According to r²SCAN+U, ZnMnSiO4 in Cmcm, #63 has a gap slope with pressure of -13.9 meV/GPa, a calculated gap slope with log volume of 2.08 eV, a calculated least direct gap slope with log volume of 2.33 eV, a log moment slope with log volume of 0.07 and a hydrostatic bulk modulus of 150 GPa. At the r2SCAN level, CuTiF6 in P-1, #2 shows a gap slope with pressure of -26.3 meV/GPa, a calculated gap slope with log volume of 0.50 eV, a calculated least direct gap slope with log volume of 0.50 eV, a log moment slope with log volume of -0.03 and a hydrostatic bulk modulus of 18.9 GPa. According to r2SCAN, 87R-SiC in R3m has a gap slope with pressure of 0.3 meV/GPa, a calculated gap slope with log volume of -0.07 eV, a calculated least direct gap slope with log volume of -0.31 eV and a hydrostatic bulk modulus of 228 GPa. Experiment gives SiC (3C, F-43m) a pressure slope of the gap of -4 meV/GPa (indirect gap, initial slope at zero pressure, corrected for TO(X) phonon shift, optical absorption). Experiment gives SiC (phase not stated) a bulk modulus of 221 GPa. At the r²SCAN+U level, Ni2PdTiO6 in R3 shows a gap slope with pressure of 0.0 meV/GPa, a calculated gap slope with log volume of 0.01 eV, a calculated least direct gap slope with log volume of -0.94 eV, a log moment slope with log volume of 0.10 and a hydrostatic bulk modulus of 211 GPa. At the r²SCAN+rVV10 level, MgHgSe2 in R3m, #160 shows a gap slope with pressure of 42.8 meV/GPa, a calculated gap slope with log volume of -2.20 eV, a calculated least direct gap slope with log volume of -2.20 eV and a hydrostatic bulk modulus of 51.5 GPa. At the r²SCAN+rVV10 level, BaAl4Se7 in Pc, #7 shows a gap slope with pressure of -56.6 meV/GPa, a calculated gap slope with log volume of 1.98 eV, a calculated least direct gap slope with log volume of 1.98 eV and a hydrostatic bulk modulus of 35.0 GPa. At the r²SCAN+U level, Na10Co4O9 in P-1 shows a gap slope with pressure of 44.3 meV/GPa, a calculated gap slope with log volume of -2.47 eV, a calculated least direct gap slope with log volume of -2.28 eV, a log moment slope with log volume of 0.06 and a hydrostatic bulk modulus of 55.8 GPa. According to r²SCAN+rVV10, C14H16N2O6Zn in P21/c has a gap slope with pressure of -27.3 meV/GPa, a calculated gap slope with log volume of 0.51 eV, a calculated least direct gap slope with log volume of 0.41 eV and a hydrostatic bulk modulus of 18.6 GPa. At the r²SCAN+U level, CsFeMo2O8 in P-3, #147 shows a gap slope with pressure of 52.0 meV/GPa, a calculated gap slope with log volume of -0.78 eV, a calculated least direct gap slope with log volume of -0.77 eV, a log moment slope with log volume of 0.01 and a hydrostatic bulk modulus of 14.9 GPa. According to r2SCAN, Sr2(SO3)(SO4) in Cm has a gap slope with pressure of 52.4 meV/GPa, a calculated gap slope with log volume of -1.88 eV, a calculated least direct gap slope with log volume of -2.21 eV and a hydrostatic bulk modulus of 35.9 GPa. At the r²SCAN+rVV10 level, CaCuCrTe3 in P21/m shows a gap slope with pressure of 43.2 meV/GPa, a calculated gap slope with log volume of -1.96 eV, a calculated least direct gap slope with log volume of 0.18 eV, a log moment slope with log volume of 0.47 and a hydrostatic bulk modulus of 45.4 GPa. According to r2SCAN, PrSbO4 in P21/c (remark: 4f levels left out) has a gap slope with pressure of 36.8 meV/GPa, a calculated gap slope with log volume of -5.56 eV, a calculated least direct gap slope with log volume of -5.23 eV and a hydrostatic bulk modulus of 151 GPa. According to r2SCAN, LaMg2NbN4 in Pmn2_1, #31 has a gap slope with pressure of 11.4 meV/GPa, a calculated gap slope with log volume of -1.24 eV, a calculated least direct gap slope with log volume of -1.32 eV and a hydrostatic bulk modulus of 109 GPa. According to r2SCAN, SrCu2S2 in I4/mmm, #139 has a gap slope with pressure of -22.7 meV/GPa, a calculated gap slope with log volume of 1.75 eV, a calculated least direct gap slope with log volume of 1.41 eV and a hydrostatic bulk modulus of 77.0 GPa. According to r²SCAN+rVV10, Rb2SeCl6 in Fm-3m, #225 has a gap slope with pressure of -108 meV/GPa, a calculated gap slope with log volume of 2.04 eV, a calculated least direct gap slope with log volume of 1.19 eV and a hydrostatic bulk modulus of 19.0 GPa. At the r²SCAN+rVV10 level, Sb2TeSe2 in R-3m, #166 shows a gap slope with pressure of -161 meV/GPa, a calculated gap slope with log volume of 4.98 eV, a calculated least direct gap slope with log volume of 4.20 eV and a hydrostatic bulk modulus of 31.0 GPa. According to r²SCAN+rVV10, MgZnSe2 in Pnma, #62 has a gap slope with pressure of 83.7 meV/GPa, a calculated gap slope with log volume of -3.56 eV, a calculated least direct gap slope with log volume of -3.56 eV and a hydrostatic bulk modulus of 42.5 GPa. At the r2SCAN level, Ba3AgTa2O9 in C2/m shows a gap slope with pressure of 3.1 meV/GPa, a calculated gap slope with log volume of -0.42 eV, a calculated least direct gap slope with log volume of -0.21 eV, a log moment slope with log volume of -0.12 and a hydrostatic bulk modulus of 138 GPa. According to r2SCAN, KSeO2F in P2_1/m, #11 has a gap slope with pressure of -96.6 meV/GPa, a calculated gap slope with log volume of 1.92 eV, a calculated least direct gap slope with log volume of 1.96 eV and a hydrostatic bulk modulus of 19.9 GPa. According to r2SCAN, Ca3V2O8 in C2/m, #12 has a gap slope with pressure of 34.8 meV/GPa, a calculated gap slope with log volume of -2.37 eV, a calculated least direct gap slope with log volume of -2.46 eV and a hydrostatic bulk modulus of 68.0 GPa. In experiments on Ca3V2O8 (trigonal whitlockite-related, R3c), the bulk modulus is 69 GPa (296 K, high-pressure synchrotron powder XRD). According to r2SCAN, Hf2RuPdBi2 in I-42d, #122 has a gap slope with pressure of 59.3 meV/GPa, a calculated gap slope with log volume of -7.70 eV, a calculated least direct gap slope with log volume of -7.70 eV and a hydrostatic bulk modulus of 130 GPa. At the r²SCAN+U level, hexagonal YFeO3 in P6_3/mmc, #194 shows a gap slope with pressure of -3.3 meV/GPa, a calculated gap slope with log volume of 0.57 eV, a calculated least direct gap slope with log volume of 0.59 eV, a log moment slope with log volume of 0.08 and a hydrostatic bulk modulus of 175 GPa. According to r²SCAN+rVV10, Ba2MgZrSe5 in Cmc2_1, #36 has a gap slope with pressure of -76.8 meV/GPa, a calculated gap slope with log volume of 3.14 eV, a calculated least direct gap slope with log volume of 2.80 eV and a hydrostatic bulk modulus of 40.9 GPa. At the r2SCAN level, SrNb2V2O11 in R-3m, #166 shows a gap slope with pressure of 14.2 meV/GPa, a calculated gap slope with log volume of -1.38 eV, a calculated least direct gap slope with log volume of -1.43 eV and a hydrostatic bulk modulus of 97.8 GPa. At the r2SCAN level, KAsOF4 in P2_1/c, #14 shows a gap slope with pressure of -7.6 meV/GPa, a calculated gap slope with log volume of 0.12 eV, a calculated least direct gap slope with log volume of -0.97 eV and a hydrostatic bulk modulus of 16.4 GPa. According to r²SCAN+U, K2MnO4 in Pnma has a gap slope with pressure of -22.9 meV/GPa, a calculated gap slope with log volume of 0.70 eV, a calculated least direct gap slope with log volume of 0.70 eV, a log moment slope with log volume of 0.11 and a hydrostatic bulk modulus of 30.5 GPa. At the r²SCAN+rVV10 level, AgIn4GaSe8 in P-42m, #111 shows a gap slope with pressure of 33.7 meV/GPa, a calculated gap slope with log volume of -1.13 eV, a calculated least direct gap slope with log volume of -0.57 eV and a hydrostatic bulk modulus of 33.6 GPa. According to r2SCAN, Mg2Pt3O8 in R-3m, #166 has a gap slope with pressure of 2.5 meV/GPa, a calculated gap slope with log volume of -0.36 eV, a calculated least direct gap slope with log volume of -0.09 eV and a hydrostatic bulk modulus of 145 GPa. According to r2SCAN, Al2(HPO3)3 in P6_3/m, #176 has a gap slope with pressure of 64.4 meV/GPa, a calculated gap slope with log volume of -2.09 eV, a calculated least direct gap slope with log volume of -0.66 eV and a hydrostatic bulk modulus of 32.5 GPa. According to r2SCAN, Co5MnSe8 in F-43m has a gap slope with pressure of -18.6 meV/GPa, a calculated gap slope with log volume of 1.64 eV, a calculated least direct gap slope with log volume of 0.96 eV, a log moment slope with log volume of 0.55 and a hydrostatic bulk modulus of 88.3 GPa. According to r2SCAN, ScZr3F15 in R-3c, #167 has a gap slope with pressure of 36.2 meV/GPa, a calculated gap slope with log volume of -3.59 eV and a hydrostatic bulk modulus of 99.2 GPa. At the r2SCAN level, ZnV2O6 in P-31m, #162 shows a gap slope with pressure of -5.2 meV/GPa, a calculated gap slope with log volume of 0.81 eV, a calculated least direct gap slope with log volume of 1.62 eV and a hydrostatic bulk modulus of 156 GPa. Measurements on ZnV2O6 (monoclinic ambient phase, C2/m) find a bulk modulus of 129 GPa (300 K, high-pressure synchrotron powder XRD).